DFT (r2SCAN) predicts that Ba₂SrZn [Cmm2, No. 35] has a lattice constant a of 5.784 Å, a lattice constant b of 5.792 Å, a lattice constant c of 11.14 Å, a density of 3.807 g/cm³, a mean distance to the nearest neighbour of 3.600 Å and a mean distance from Sr to its 4 nearest neighbours of 3.393 Å. DFT-PBEsol predicts that ScCo₃B₂ [P6/mmm, No. 191] (uniaxial strain ε = +3% along [112̄0]) has a volume of 10.1 Å³ per atom. Experimentally, unstrained ScCo3B2 (P6/mmm) has a volume of 10.27 Å³/atom (diffraction). DFT (r2SCAN) gives ZrTa5 [Cmmm] a density of states within about 0.2 eV of the Fermi level of 1.435 states/eV per atom, a Drude plasma energy (mean over directions) of 6.112 eV and a resistivity times mean free path, ρλ (mean over directions) of 6.030 10⁻¹⁶ Ω m². DFT-PBEsol predicts that Ti₂Al₂CN [Imm2, No. 44] has a lowest optical phonon at the zone centre (negative if imaginary) of 144.7 cm⁻¹. HLE17 predicts that Cu₂AlBS₄ [I4̄, No. 82] ((001)-plane biaxial strain: +1.6%, cell clamped out of plane) has a theoretical smallest direct gap of 3.095 eV. DFT (r2SCAN) predicts that SnGe2 [I41/amd] has a density of states within about 0.2 eV of the Fermi level of 0.043 states/eV per atom. hybrid DFT (HSE06) predicts that TiPd₂ [I4/mmm, No. 139] (uniaxial strain ε = -2% along [001]) has a volume of 15.1 Å³ per atom. DFT (r2SCAN) gives Mg3Sn2Se5 [R-3m] a formation energy of -0.99 eV per atom. r2SCAN-L gives CdZn3Se4 [R3m] (-1.2% biaxial strain in the (11-20) plane) a theoretical smallest direct gap of 1.152 eV. In the lab, CdZn3Se4 (alloy, F-43m) shows a band gap of 2.46 eV (film, 15 K, photoluminescence). HISS gives dinickel boride (Ni₂B) [I4/mcm, No. 140] (uniaxial ε_[001] = +2.4%, ε⊥ = 0) a lowest optical phonon at the zone centre (negative if imaginary) of 118.0 cm⁻¹. GAM predicts that TaW₂MoCo₂ [Fmm2, No. 42] (with the lattice vectors of TaNb₂MoCo₂) has a theoretical band gap of 0.00 eV. AM05 predicts that AuCu₃Zn₄ [P4/mmm, No. 123] (+4.5% [100]/[001] shear strain) has a density of states within about 0.2 eV of the Fermi level of 0.257 states/eV per atom. PBE0 gives ordered Ga₀.₂₅Al₀.₇₅As₀.₂₅Sb₀.₇₅ [Amm2, No. 38] (under 1 GPa) a volume of 27.2 Å³ per atom. DFT (LDA) predicts that HfZr₂Pd [P4/mmm, No. 123] has a volume of 19.2 Å³ per atom. DFT (LDA) predicts that NaKO [R3m, No. 160] has a theoretical smallest direct gap of 1.575 eV. HSEsol predicts that Ta₂V [P4/nmm, No. 129] has a volume of 16.1 Å³ per atom. WC predicts that HfAuZn2 [Fm-3m] has a volume of 16.1 Å³ per atom. hybrid DFT (HSE06) gives LuGaO3 [R32] (on the lattice of ScGaO3) a theoretical band gap of 5.64 eV. DFT (r2SCAN) gives Nb₄V₂CN [P3̄m1, No. 164] a formation energy of -0.38 eV per atom. GFN1-xTB (tight binding) predicts that 2H-Si₀.₅Ge₀.₅ has a volume of 23.2 Å³ per atom. DFT-PBEsol gives K2LaAgI6 [P-3m1] a hole mass (harmonic mean over directions) of 1.032 m_e. DFT-PBEsol gives KSnP [P3m1] a lowest optical phonon at the zone centre (negative if imaginary) of 92.84 cm⁻¹. DFT (r2SCAN) predicts that La₂PdCu [Amm2, No. 38] has a density of states within about 0.2 eV of the Fermi level of 0.941 states/eV per atom and a mean Fermi velocity of 3.511 10⁵ m/s. DFT-PBEsol predicts that ordered Ga₂GeTe₀.₅Se₀.₅ [I4̄, No. 82] has a shear modulus (Hill average) of 30.95 GPa, a Young's modulus (Hill average) of 77.99 GPa, a highest zone-centre vibration of the computed cell of 287.5 cm⁻¹, an energy of mixing from Ga2GeTe and Ga2GeSe in the I-42d structure of 7.732 meV/atom, a Poisson's ratio (Hill average) of 0.260 and a longitudinal speed of sound in a polycrystal of 4.261 km/s. r2SCAN+D3(BJ) predicts that LuH₂I [R3̄m, No. 166] has a hole mass (harmonic mean over directions) of 0.376 m_e. hybrid DFT (HSE06) gives ordered Ba₃Mg₀.₅Zn₀.₅Se₄ [R32, No. 155] a theoretical band gap of 2.67 eV. PET-MAD-S 1.6 (machine-learned potential) gives NbCu [P6₃/mmc, No. 194] (remark: doubtful: it relaxed to a cell whose proportions differ from the given one's by over 8%) a volume of 16.4 Å³ per atom. DFT (r2SCAN) gives CsLiSnBr4Cl2 [C2] a lowest optical phonon at the zone centre (negative if imaginary) of 27.32 cm⁻¹. AM05 gives Sc₃Ni₂Zn [P4/mmm, No. 123] a formation energy of -0.43 eV per atom. DFT-PBEsol predicts that zinc-blende InSb [F-43m] has a longitudinal speed of sound in a polycrystal of 3.511 km/s, a transverse speed of sound in a polycrystal of 1.900 km/s and an elastic Debye temperature of 193.6 K. As measured, it has a longitudinal speed of sound of 3.59 km/s (293 K), a transverse speed of sound of 1.91 km/s (293 K) and a Debye temperature of 202 K. MS0 predicts that TiPdAu [I4mm, No. 107] ((110)-plane biaxial strain: -1.5%) has a volume of 15.3 Å³ per atom. SOGGA gives RbCdSbBr₃Cl₃ [P1, No. 1] (remark: without LO-TO splitting) a highest zone-center phonon frequency of 230 cm⁻¹.